{"compound": "Sr3TiV2O9", "space_group": "P-3m1", "method": "PBE+U", "E_form [eV atom⁻¹]": -3.1}
{"compound": "InO3Sc", "space_group": "C2/m", "method": "PBEsol", "E_form [eV atom⁻¹]": -2.6}
{"compound": "Al3As8B5", "space_group": "Pmm2", "method": "LDA", "remark": "doubtful: it includes the strain energy of another functional's geometry", "E_form [eV atom⁻¹]": 0.5}
{"compound": "LiRu3Si2", "space_group": "P6/mmm", "method": "PET-OMat-S (machine-learned potential)", "E_form [eV atom⁻¹]": -0.1}
{"compound": "TaZrC2", "space_group": "P4/mmm", "method": "MACE-MPA-0 (machine-learned potential)", "E_form [eV atom⁻¹]": -0.8}
{"compound": "Ge2Lu2NiPd", "space_group": "Pmmn", "method": "PBE", "E_form [eV atom⁻¹]": -0.9}
{"compound": "BiBr4Li", "space_group": "R-3m", "method": "PBE+D3(BJ)", "E_form [eV atom⁻¹]": -0.9}
{"compound": "C6NbSi5", "space_group": "P3m1", "method": "PBE", "E_form [eV atom⁻¹]": -0.1}
{"compound": "O6RuSr2Ta", "space_group": "P4/mmm", "method": "r2SCAN", "E_form [eV atom⁻¹]": -2.7}
{"compound": "CdHgZnTe3", "space_group": "P3m1", "method": "PET-MAD-S 1.6 (machine-learned potential)", "E_form [eV atom⁻¹]": -0.4}
{"compound": "O3ScY", "space_group": "R-3c", "method": "WC", "remark": "doubtful: it includes the strain energy of another functional's geometry", "E_form [eV atom⁻¹]": -3.8}
{"compound": "AlB4Ga3N4Sb4", "space_group": "P-6m2", "method": "PET-OMAD-S+D3(BJ) (machine-learned potential)", "E_form [eV atom⁻¹]": 0.5}
{"compound": "La2Au2GeIn", "space_group": "P3m1", "method": "PET-MAD-S 1.6 (machine-learned potential)", "E_form [eV atom⁻¹]": -0.9}
{"compound": "BiO6Pb2Ta", "space_group": "P4/mmm", "method": "PBEsol", "E_form [eV atom⁻¹]": -1.6}
{"compound": "C15 GdPt2", "method": "PBEsol", "E_form [eV atom⁻¹]": -1.1, "observed": "formation enthalpy = -299.9 kJ/mol (powder, direct synthesis calorimetry)"}
{"compound": "AlClInP", "space_group": "R3m", "method": "MACE-MPA-0 (machine-learned potential)", "remark": "doubtful: it includes the strain energy of another functional's geometry", "E_form [eV atom⁻¹]": -0.6}
{"compound": "GeSc2SeTe3", "space_group": "R3m", "method": "PET-MAD-S 1.6 (machine-learned potential)", "remark": "doubtful: it includes the strain energy of another functional's geometry", "E_form [eV atom⁻¹]": -1.1}
{"compound": "GeTe4V2", "space_group": "I-4m2", "method": "PET-OMat-S (machine-learned potential)", "E_form [eV atom⁻¹]": -0.1}
{"compound": "Cd3Hg3SSe5", "space_group": "P3m1", "method": "PBE", "E_form [eV atom⁻¹]": -0.4}
{"compound": "Sc2GaN3", "space_group": "Immm", "method": "PBE", "E_form [eV atom⁻¹]": -1.2}
{"compound": "A15 Mo3Si", "method": "PET-OMat-S (machine-learned potential)", "E_form [eV atom⁻¹]": -0.3, "observed": "formation enthalpy = -125.2 kJ/mol (single crystal, 298 K)"}
{"compound": "RbNa2Ni2F7", "space_group": "I4/mmm", "method": "PBE+U", "E_form [eV atom⁻¹]": -2.7}
{"compound": "BaMnPb2", "space_group": "I4/mmm", "method": "PET-OMat-S (machine-learned potential)", "E_form [eV atom⁻¹]": -0.1}
{"compound": "CuMn4O8Zn", "space_group": "F-43m", "method": "PBEsol", "E_form [eV atom⁻¹]": -1.6}
{"compound": "As2Cu2NiO7", "space_group": "C2/c", "method": "PBE+U", "E_form [eV atom⁻¹]": -1.3}
{"compound": "Al2O6SrTi", "space_group": "P4/mmm", "method": "PBE", "E_form [eV atom⁻¹]": -2.6}
{"compound": "CsSrI3", "space_group": "Pm-3m", "method": "PBE", "E_form [eV atom⁻¹]": -1.8}
{"compound": "MoTi", "space_group": "R-3m", "method": "PBEsol", "E_form [eV atom⁻¹]": 0.2}
{"compound": "AsGa2N", "space_group": "P3m1", "method": "PBEsol", "E_form [eV atom⁻¹]": -0.1}
{"compound": "C2N2SrTe2", "space_group": "C2/c", "method": "PBEsol", "E_form [eV atom⁻¹]": -0.1}
{"compound": "InNi2Sb", "space_group": "P2_1", "method": "LDA", "E_form [eV atom⁻¹]": 0.0}
{"compound": "BiIMn2", "space_group": "P3m1", "method": "r2SCAN", "remark": "doubtful: it includes the strain energy of another functional's geometry", "E_form [eV atom⁻¹]": -0.2}